DFT results

Formula & Space group & System & expt. & Method & Remark & Result \\
\hline
HgZn2SSe2 & Cm & As substituting for Se (next to 2 Hg and 2 Zn), 1 in 12 & - & r²SCAN & - & lattice constant a 13.48 Å; lattice constant b 3.983 Å; lattice constant c 5.816 Å; mean distance from the doped site to its 4 nearest neighbours 2.481 Å; change in volume per atom -0.202 % \\
CuCoGaO4 & Imma, no. 74 & substitutional germanium impurity at the cobalt site (GeCo), 1 in every 4 substituted & - & r²SCAN & not the ground state & lattice constant a 5.785 Å; lattice constant b 5.873 Å; lattice constant c 8.419 Å; mean distance from the doped site to its 4 nearest neighbours 1.782 Å; change in volume per atom 0.528 % \\
CaRh4As3 & P4/mmm, no. 123 & substitutional germanium impurity at the arsenic site (GeAs) (8-fold site), 1 in every 12 substituted & - & r²SCAN & - & lattice constant a 4.090 Å; lattice constant c 8.099 Å; mean distance from the doped site to its 8 nearest neighbours 2.517 Å; change in volume per atom 0.007 % \\
Y5Rh2Au & Fmmm & Pd substituting for Au, 1 in 4 & - & r²SCAN & - & lattice constant a 10.67 Å; lattice constant b 10.69 Å; lattice constant c 13.63 Å; mean distance from the doped site to its 10 nearest neighbours 3.226 Å; change in volume per atom -0.214 % \\
SrMgCl4 & Cmmm, no. 65 & - & - & HSE & - & lattice constant a 8.965 Å; lattice constant b 9.081 Å; lattice constant c 4.055 Å; density 2.553 g/cm³; mean distance to the nearest neighbour 2.581 Å; mean distance from Mg to its 6 nearest neighbours 2.559 Å \\
Pb4SSeTe2 & R-3m & - & - & r²SCAN & - & lattice constant a 4.458 Å; lattice constant c 43.61 Å \\
SrMnF6 & R-3m, no. 166 & substitutional oxygen impurity at the fluorine site (OF), 1 in every 24 substituted & - & r²SCAN & doubtful & lattice constant a 7.116 Å; lattice constant c 6.783 Å; mean distance from the doped site to its nearest neighbour 1.731 Å; change in volume per atom 0.084 % \\
V2TaNbO8 & Immm, no. 71 & - & - & r²SCAN & - & lattice constant a 6.041 Å; lattice constant b 6.563 Å; lattice constant c 6.683 Å; density 6.314 g/cm³; mean distance to the nearest neighbour 1.982 Å; shortest distance between two atoms 1.975 Å \\
MnP-type tungsten phosphide & - & - & a = 5.722, b = 3.243, c = 6.211 Å (MnP-type orthorhombic, 300 K, Pnma setting, powder X-ray diffraction, on the paper's own axes), density = 12.06 g/cm³ (MnP type, direct density measurement) & r²SCAN & - & lattice constant a 5.740 Å; lattice constant b 3.268 Å; lattice constant c 6.204 Å; density 12.26 g/cm³; mean distance to the nearest neighbour 2.461 Å; shortest distance between two atoms 2.461 Å \\
NbV4Pt5 & P4/mmm, no. 123 & - & - & r²SCAN & - & lattice constant a 2.708 Å; lattice constant c 19.69 Å \\
Y2Au3Ge & Pmm2 & - & - & r²SCAN & - & lattice constant a 3.528 Å; lattice constant b 4.476 Å; lattice constant c 8.051 Å; density 10.99 g/cm³; mean distance to the nearest neighbour 2.762 Å; mean distance from Ge to its 3 nearest neighbours 2.557 Å \\
Y3IrPdAgIn3 & P3, no. 143 & substitutional tin impurity at the indium site (SnIn), 1 in every 9 substituted & - & r²SCAN & - & lattice constant a 7.804 Å; lattice constant c 3.758 Å; mean distance from the doped site to its 4 nearest neighbours 2.843 Å; change in volume per atom -0.093 % \\
In4NAs2Sb & R3m, no. 160 & - & - & r²SCAN & - & lattice constant a 4.196 Å; lattice constant c 41.81 Å \\
Ga2SnBi2 & I4/mmm, no. 139 & - & - & GGA-PBEsol & - & lattice constant a 3.823 Å; lattice constant c 17.47 Å \\
SnSb2Te4 & R-3m & W substituting for Sb, 1 in 8 & - & r²SCAN+rVV10 & - & lattice constant a 4.310 Å; lattice constant c 41.83 Å; mean distance from the doped site to its 6 nearest neighbours 2.829 Å; change in volume per atom -1.660 % \\
Ba2CaYTe4 & P2/m, no. 10 & substitutional lanthanum impurity at the yttrium site (LaY), 1 in every 4 substituted & - & r²SCAN & - & lattice constant a 8.101 Å; lattice constant b 4.666 Å; lattice constant c 8.255 Å; mean distance from the doped site to its 6 nearest neighbours 3.262 Å; change in volume per atom 1.196 % \\
Cd2ZnSeTe2 & I-4m2, no. 119 & - & - & HSE & - & lattice constant a 4.439 Å; lattice constant c 18.90 Å; density 5.568 g/cm³; mean distance to the nearest neighbour 2.677 Å; shortest distance between two atoms 2.673 Å \\
TiNbCN & I41md, no. 109 & substitutional molybdenum impurity at the niobium site (MoNb), 1 in every 8 substituted & - & r²SCAN & - & lattice constant a 4.353 Å; lattice constant c 8.767 Å; mean distance from the doped site to its 6 nearest neighbours 2.197 Å; change in volume per atom -0.602 % \\
WMoCrC3 & Amm2, no. 38 & - & - & r²SCAN & - & lattice constant a 2.770 Å; lattice constant b 2.857 Å; lattice constant c 14.73 Å; density 10.48 g/cm³; mean distance to the nearest neighbour 2.127 Å; mean distance from Cr to its 6 nearest neighbours 2.107 Å \\
CaZnAsCl & R-3m, no. 166 & - & - & HSE06+D3 & - & lattice constant a 4.133 Å; lattice constant c 38.17 Å; density 3.808 g/cm³; mean distance to the nearest neighbour 2.628 Å; mean spacing of the layers 12.72 Å \\
Ta2Pt9Ag & P4/mmm, no. 123 & - & - & r²SCAN & - & lattice constant a 3.984 Å; lattice constant c 11.83 Å \\
Al2B3P4As & R3m, no. 160 & substitutional antimony impurity at the phosphorus site (SbP) (next to 3 B), 1 in every 16 substituted & - & r²SCAN & - & lattice constant a 3.523 Å; lattice constant c 44.15 Å; mean distance from the doped site to its 3 nearest neighbours 2.284 Å; change in volume per atom 2.114 % \\
Sc4O & C2/c, no. 15 & - & - & r²SCAN & - & lattice constant a 6.474 Å; lattice constant b 11.53 Å; lattice constant c 5.201 Å \\
AuCuSi2 & P2/m, no. 10 & - & - & GGA-PBEsol & - & lattice constant a 3.873 Å; lattice constant b 4.100 Å; lattice constant c 4.368 Å \\
V3Co & Pm-3n, no. 223 & substitutional zinc impurity at the vanadium site (Zn_{V}), 1 in every 24 substituted & - & r²SCAN & - & lattice constant a 4.616 Å; mean distance from the doped site to its 14 nearest neighbours 2.688 Å; change in volume per atom -0.009 % \\
Mg2Y6C & C2/m & - & - & GGA-PBEsol & - & lattice constant a 12.03 Å; lattice constant b 6.986 Å; lattice constant c 6.967 Å; density 4.129 g/cm³; mean distance to the nearest neighbour 2.589 Å; β of the conventional cell 125.3 ° \\
ZrS3 & P21/m & Cd substituting for Zr, 1 in 8 & - & r²SCAN+D3(BJ) & - & lattice constant a 5.165 Å; lattice constant b 3.664 Å; lattice constant c 9.094 Å; mean distance from the doped site to its 8 nearest neighbours 2.844 Å; change in volume per atom 2.157 % \\
RbK2SbBr6 & R3 & - & - & HSE & - & lattice constant a 8.166 Å; lattice constant c 21.25 Å \\
Ta2NbSi2 & P4/mbm, no. 127 & substitutional tungsten impurity at the niobium site (WNb), 1 in every 6 substituted & - & r²SCAN & - & lattice constant a 6.672 Å; lattice constant c 3.513 Å; mean distance from the doped site to its 4 nearest neighbours 2.593 Å; change in volume per atom -0.614 % \\
Sc4AsTe3 & Cmmm & P substituting for As, 1 in 4 & - & r²SCAN & - & lattice constant a 8.255 Å; lattice constant b 11.59 Å; lattice constant c 4.049 Å; mean distance from the doped site to its 6 nearest neighbours 2.592 Å; change in volume per atom -0.468 % \\
Cd3PI3 & Pm, no. 6 & substitutional gallium impurity at the cadmium site (GaCd) (site 2 of 3), 1 in every 12 substituted & - & HSE & - & lattice constant a 7.363 Å; lattice constant b 4.496 Å; lattice constant c 7.856 Å; mean distance from the doped site to its nearest neighbour 2.424 Å; change in volume per atom -0.449 % \\
silver thiophosphate & Pmn21, no. 31 & substitutional germanium impurity at the sulfur site (GeS) (site 2 of 3), 1 in every 16 substituted & - & HSE & - & lattice constant a 7.499 Å; lattice constant b 7.044 Å; lattice constant c 6.625 Å; mean distance from the doped site to its nearest neighbour 2.449 Å; change in volume per atom -0.541 % \\